Simulation summary

hybrid DFT (HSE06) predicts that AgPtCuAl (Pmmm) (remark: doubtful: the cell and its end members may not have kept one structure) has an energy of mixing ΔE_mix (reference states: Pt2CuAl and Ag2CuAl, both in space group P4/mmm) of 16.39 meV per atom.
hybrid DFT (HSE06) gives Pt6CdAg3 (Pm) ((010) plane strained biaxially by +1.5%) (remark: doubtful) a strain-induced change in total energy of 6.745 meV per atom.
PET-OMAD-S (machine-learned potential) gives BaPtSe (P6_3/mmc) a volume of 24.9 Å^3/atom.
DFT (PBEsol) gives NbHfTaC3 (Imm2) (remark: without LO-TO splitting) a highest phonon wavenumber at q = 0 (without LO–TO splitting) of 649 1/cm.
As measured, TiSe2 (P-3m1) has a volume of 21.80 Å³/atom (diffraction). vdW-DF2 gives TiSe2 (R3m) a volume of 25.3 Å^3/atom.
r2SCAN0 predicts that Cs2SrPb2Se4 (C2/m) has a theoretical VBM–CBM gap of 2.54 eV.
In experiments on unstrained Fe3Sn (P63/mmc), the ordered moment is 2.2 μB (for Fe, saturation magnetisation). SCAN+rVV10 predicts that hexagonal Fe3Sn ((0001) plane strained biaxially by -1.2%) has an average DOS within approximately ±0.2 eV of the Fermi level of 0.562 states/eV per atom, a spin polarization ratio near the Fermi energy of -28.74 %, a largest atomic spin magnetic moment of 2.654 Bohr magnetons, a strain-induced change in total energy of 2.175 meV per atom and an average in-plane normal stress (+ tensile, − compressive) of -2.582 GPa.
DFT (PBEsol) predicts that InGa5N3As3 (P3m1) (remark: without LO-TO splitting) has a highest phonon wavenumber at q = 0 (without LO–TO splitting) of 572 1/cm.
DFT (r2SCAN) gives Ga3P2Sb (I-4m2) a lowest zone-center optical phonon frequency (negative if imaginary) of 70.75 1/cm, an average κ_L at room temperature of 28.09 W/(m·K), a κ_lat ⊥ c at room temperature of 32.00 W/(m·K) and an orientation-averaged phonon thermal conductivity at room temperature for isotopically pure material of 29.23 W/(m·K).
HSEsol+SOC gives Cs2AuCdI (P4/nmm) (2 GPa) a volume of 37.7 Å^3/atom.
r2SCAN+D3(BJ) predicts that In5GaSe3S3 (P3m1) (+2.25% biaxial strain in the (0001) plane, other dimensions held) has a mean distance to the closest neighbouring atom of 2.577 Å, a shortest center-to-vertex distance in the In coordination polyhedron of 2.550 Å and a maximum first-shell bond length around indium of 2.803 Å.
M06-SX gives Ga5Al3Sb7As (Pm) (remark: doubtful: it includes the strain energy of another functional's geometry) an energy of mixing ΔE_mix (reference states: Ga5Al3Sb8 and Ga5Al3As8, both in space group Amm2) of 19.41 meV per atom.